Simulation summary

compound, space group, system, expt., method, remark, result
pyrite-type MnSe2, Pa-3, on the r2SCAN structure, -, "r2SCAN with independent particles and HSE06's gap, where absorption reaches 1 per μm", "by direct transitions alone, 0.26 eV above the indirect gap", calculated optical bandgap 1.87 eV
santarosaite (CuB2O4), -, -, "static permittivity 5.3 (tetragonal, ceramic, 293 K, terahertz time domain spectroscopy)", HSEsol, -, εs 5.7
cubic HgTe, F-43m, -, C44 22.6 GPa, revPBE+D3, -, elastic constant C33 48.5 GPa; elastic constant C44 17.3 GPa; elastic constant C66 17.3 GPa
lithium niobium oxide (LiNb3O8), P21/c, -, volume 11.40 Å³/atom (diffraction), HSE06, -, V/N 11.4 Å^3/atom
AlB2-type MgB2, P6/mmm, -, "bulk modulus 143.9 GPa (ceramic, resonant ultrasound spectroscopy)", r2SCAN+D4, -, bulk modulus 156 GPa
cesium copper iodide (CsCu2I3), Cmcm, geometry: r2SCAN-rVV10, -, PBE0, -, calculated minimum vertical gap between the valence and conduction bands 3.92 eV
olivine Co2SiO4, -, -, -, r2SCAN+U, -, calculated E_gap 3.05 eV
Gd3Ga5O12 garnet, -, -, C44 90.2 GPa (ultrasonic velocities), r2SCAN+D4, -, elastic constant C33 290 GPa; elastic constant C44 89.7 GPa; elastic constant C66 89.7 GPa
calcium boride (CaB6), Pm-3m, -, Young's modulus 451 GPa (CaB6 type), HSEsol, -, rigidity modulus μ of the isotropic aggregate 91.2 GPa; isotropic Young's modulus 230 GPa; isotropic Poisson's ratio 0.258; elastic constant C11 466 GPa; elastic constant C12 4.6 GPa; elastic constant C13 4.6 GPa
α-Sn, Fd-3m, -, "Sn (diamond cubic (alpha-Sn), Fd-3m): highest zone-centre phonon 198 cm⁻¹ (film, 300 K, Raman spectroscopy)", vdW-DF2, without LO-TO splitting, highest-frequency Γ mode without LO–TO splitting 153 1/cm
Bi12SiO20, I23, -, "bulk modulus 63 GPa (powder, synchrotron X-ray diffraction under pressure)", SCAN, -, bulk modulus 69 GPa
ZrB12, Fm-3m, -, bulk modulus 234 GPa (from elastic constants measured at low temperature), MS2, -, bulk modulus 246 GPa
spinel CoCr2O4, Fd-3m, on the r2SCAN+D4 structure, -, HSE06, on the structure from r²SCAN+D4, electronic dielectric constant 4.74
413 MAX phase AlTi4N3, -, -, "bulk modulus 216 GPa (powder, synchrotron X-ray diffraction in a diamond anvil cell to 55 GPa)", HSE06+D3, -, bulk modulus 243 GPa
forsterite (Mg2SiO4), Pnma, r2SCAN-optimized structure, band gap 8.8 eV (forsterite), PBE0, -, calculated minimum vertical gap between the valence and conduction bands 7.44 eV
barium silver germanide (Ba4Ag3Ge20), Pm-3n, -, "Debye temperature 240 K (type-I clathrate, diffraction, single-crystal XRD ADPs)", r2SCAN0, perhaps far from converged in the k-mesh, Debye temperature θD 235 K
cristobalite-type BPO4, I-4, r2SCAN-optimized structure, -, "G0W0 and the Bethe-Salpeter equation, for the lowest exciton, which may be dark or indirect", "estimated for the indirect exciton, with the direct one at 10.22 eV", calculated optical bandgap 9.96 eV
rhenium carbide (Re2C), P63/mmc, -, -, optB88-vdW, -, V/N 11.7 Å^3/atom
alpha-V2O5, -, geometry: r2SCAN-rVV10, "smallest direct gap 2.3 eV (powder, diffuse reflectance)", an optimally tuned hybrid, -, calculated minimum vertical gap between the valence and conduction bands 3.81 eV
marshite (CuI), -, -, "a = 6.043 Å (sphalerite, 298 K)", B3LYP, -, a 6.223 Å
GaSb-I, -, -, -, PBE, -, V/N 30.0 Å^3/atom
cesium mercury tin sulfide (Cs2HgSn3S8), P212121, -, band gap 2.72 eV (orthorhombic), r2SCANh, -, calculated E_gap 2.82 eV
gallium tin sulfide (Ga2Sn2S5), Pna21, -, -, RPBE, -, calculated minimum vertical gap between the valence and conduction bands 2.10 eV
kesterite Cu2ZnGeS4, -, -, "band gap 2.11 eV (10 K, optical transmission)", r2SCAN0, -, calculated minimum vertical gap between the valence and conduction bands 3.05 eV